Simulation summary

ZnBeO2 in Pna21 | G₀W₀@r²SCAN | calculated fundamental band gap from G₀W₀: 5.73 eV
Sb3O4Cl in P4/mmm | r²SCAN | E_f: -1.20 eV per atom
HfNF in P21/m | r²SCAN | calculated bandgap energy: 2.65 eV
CuGaSnSe4 in I-4 | HSE06 | calculated bandgap energy: 1.41 eV [expt.: CuGaSnSe4 (tetragonal): band gap 1.42 eV]
GeO in Pca21 | vdW-DF3-opt2 | net spin moment: 0.00 μ_B/atom
BiZnO2Cl in P21/m | r²SCAN+D4 | ρ: 6.29 g cm⁻³ | energy above the convex hull of competing phases: 69 meV per atom
RbGeON in Pca21, non-spin-polarized | HSE06+D3 | calculated smallest direct gap: 4.57 eV | ρ: 4.98 g cm⁻³
RaPdZn intermetallic in P-6m2 | r²SCAN | ρ: 7.85 g cm⁻³ | energy above the convex hull of competing phases: 0 meV per atom | atomization energy per atom: 2.80 eV per atom | N(E_F): 0.44 per eV per atom
Si: the Si(001) surface with 4 O and 1 H added, structure 9b4cf2 | r²SCAN | E − E_initial: -0.17 eV
Sm3Sc3Pd2Pt intermetallic in P-62m, interstitial H atom | BEEF-vdW (remark: 4f moments left out) | binding energy of a single interstitial H atom: 0.59 eV | volume change on inserting one H atom: 1.5 Å3 | net spin moment change of the simulation cell after inserting one hydrogen atom: 0.00 Bohr magnetons
SnEt2(NMe2)2, 200 °C | B3LYP-D3(BJ) saddle energies with OrbMol vibrations in transition-state theory and a hole-coating simulation | log10 of the exposure required to coat the hole, in Pa·s: 1.52
Cu2ScGeS4 in Cm | r²SCAN | ρ: 4.27 g cm⁻³ | energy above the convex hull of competing phases: 86 meV per atom | N(E_F): 0.33 per eV per atom
barium lead titanium oxide (BaPbTi2O6) in Pmm2 | r²SCAN | hole polaron level depth (ε_pol − E_VBM): 1.06 eV | E_ST(h⁺): 0.30 eV
iron nickel silicide (FeNiSi) in Pnma, non-spin-polarized | r²SCAN | ρ: 7.51 g cm⁻³ | atomization energy per atom: 4.85 eV per atom | N(E_F): 0.815 per eV per atom
LaRu2 in P63/mmc | GGA-PBE | mean atomic volume: 19.1 A^3/atom [expt.: LaRu2 (Fd-3m): volume 19.05 Å³/atom (diffraction)]
CsCl-type LaAg in Pm-3m, (210) surface | GGA-PBE (remark: perhaps lowered by a distortion) | surface energy: 0.88 J/m²
WS2–MoS2 alloy (25% MoS2) doped with Ta to 10^20.62 cm⁻³, grown at 1100 °C, anion share 1 and a hydrogen partial pressure of 10^−4 bar, with a post-growth anneal at 675 °C | Our DFT code (r²SCAN) (remark: hydrogen from H2 or its compound with the anion, whichever gives it the lower chemical potential; an upper limit) | log₁₀ of the concentration of compensating charges in cm⁻³: 12
Al deposited on Al(100) at 235 K at a rate of 0.1 ML/s | GGA-PBE | step-down barrier E_down: 0.416 eV
Sc2Mg2Hf3Al13 intermetallic in P4mm | r²SCAN | calculated bandgap energy: 0.00 eV
B1 LuS | r²SCAN | E_f: -2.07 eV per atom [expt.: formation enthalpy -416.6 kJ/mol (powder, 298 K, Knudsen effusion mass spectrometry with Gibbs-Duhem integration)]
nitrogen-terminated (111) diamond surface strained by −2% | Our DFT code (r²SCAN) | depth of the valence band maximum below the vacuum level: 7.40 eV | electron affinity: 3.01 eV
rubidium lead uranium oxide (Rb4PbU3O12) in Im-3m | HSE06 | calculated bandgap energy: 3.48 eV
cesium tungsten cobalt arsenide (Cs3W2Co4As6) in I4/mmm | r²SCAN | net spin moment: 0.00 μ_B/atom
potassium sodium calcium hydride (KNaCa2H6) in Pmc21 | r²SCAN | net spin moment: 0.00 μ_B/atom
rubidium strontium palladium germanide (Rb3Sr2Pd6Ge6) in I4/mmm, (001) facet | r²SCAN+rVV10 | surface energy: 0.12 J/m²
Cd3TeO6 in P21/c | r²SCAN | ρ: 7.42 g cm⁻³ | energy above the convex hull of competing phases: 10 meV per atom | atomization energy per atom: 3.56 eV per atom
rhombohedral LaAlO3 | r²SCAN | net spin moment: 0.00 μ_B/atom
Sr3Br5Cl in P4/nmm | HSE06 | calculated smallest direct gap: 5.51 eV
Si:Ga (N_Ga = 10^18.4 cm⁻³, T_growth = 850 °C) | VASP (PBEsol) | log₁₀ of the hole density in cm⁻³: 18.31 | acceptor ionisation energy: 0.0362 eV | supersaturation Δμ: -0.408 eV
α-CsPbI3 | HSE06 | calculated smallest direct gap: 1.76 eV
MgSnCl6 in R-3, (01-12) surface | r²SCAN+rVV10 | ionization potential: 8.31 eV
Tm5Pd2Tl intermetallic in P4/mmm | r²SCAN (remark: 4f moments left out) | net spin moment: 0.00 μ_B/atom